Simulation summary

compound & symmetry & measured & theory & formation energy [eV/atom] \\
\hline
LaN$_5$Th$_4$ & I4/m & - & optB86b-vdW & -1.71 \\
GeTe$_3$Zr & Pnma & - & r²SCAN & -0.64 \\
MgHgSeS & P3m1 & - & r²SCAN & -0.89 \\
CuLaSTe & P2$_1$/c & - & r²SCAN+rVV10 & -1.52 \\
Pr4IrAl & F-43m & - & r²SCAN & -0.46 \\
trigonal C$_5$V$_6$ & - & - & r²SCAN & -0.66 \\
Na$_2$S$_3$Sn & Cmc2$_1$ & - & r²SCAN & -0.99 \\
CSeY$_2$ & R-3m & - & rev-vdW-DF2 & -1.28 \\
Ga2GeSe & I-42d & - & r²SCAN+rVV10 & -0.34 \\
Al$_{10}$LuOs$_2$ & Cmcm & - & r²SCAN & -0.49 \\
Hg2CdSe2S & Imm2 & - & r²SCAN+rVV10 & -0.39 \\
wolframite-type ScNbO4 & P2/c & - & r²SCAN & -3.37 \\
Li$_3$MgNi$_4$O$_8$ & R-3m & - & r²SCAN & -1.66 \\
Ba$_3$O$_7$Sr$_4$ & Immm & - & HSE & -2.64 \\
SrSi7P10 & P1 & - & r²SCAN & -0.34 \\
Ba$_7$Mo$_4$O$_{19}$ & C2/m & - & HSE & -2.58 \\
Al4CO4 & Cmc21 & formation enthalpy -2303 kJ/mol, or -2.652 eV/atom (powder, 298.15 K, vapour pressure measurements) & r²SCAN+rVV10 & -2.53 \\
In$_2$MgSc$_5$ & P4/mmm & - & r²SCAN & -0.33 \\
BiS$_3$Sc & R3c & - & r²SCAN+rVV10 & -1.30 \\
Nb$_4$ReTa$_4$ & C2/m & - & r²SCAN & -0.14 \\
CuInSSe & I2$_1$2$_1$2$_1$ & - & r²SCAN+rVV10 & -0.58 \\
HfNTa$_2$ & P4/nmm & - & r²SCAN & -0.92 \\
double perovskite Ba$_2$O$_6$WZn & - & - & HSE & -2.50 \\
rock-salt PSc & - & formation enthalpy -343 kJ/mol (298 K, Knudsen effusion at 1767-2209 K) & r²SCAN & -1.69 \\
Se$_4$Ta$_2$Ti & C2/m & - & r²SCAN+rVV10 & -1.04 \\
LiUO3 & R3c & formation enthalpy -1522.3 kJ/mol (298.15 K) & r²SCAN+U & -3.17 \\
Hf$_3$N$_8$Sc$_5$ & R-3m & - & r²SCAN & -2.15 \\
C$_5$HfZr$_5$ & C2/m & - & r²SCAN & -0.94 \\
Fe$_6$Ge$_6$Hf & P6/mmm & - & r²SCAN & -0.17 \\
InPd$_5$Te & P4/mmm & - & r²SCAN & -0.44 \\
AsCdGaS & R3m & - & r²SCAN & -0.62 \\
Al$_2$OTi$_6$ & Fm-3m & - & r²SCAN & -0.91 \\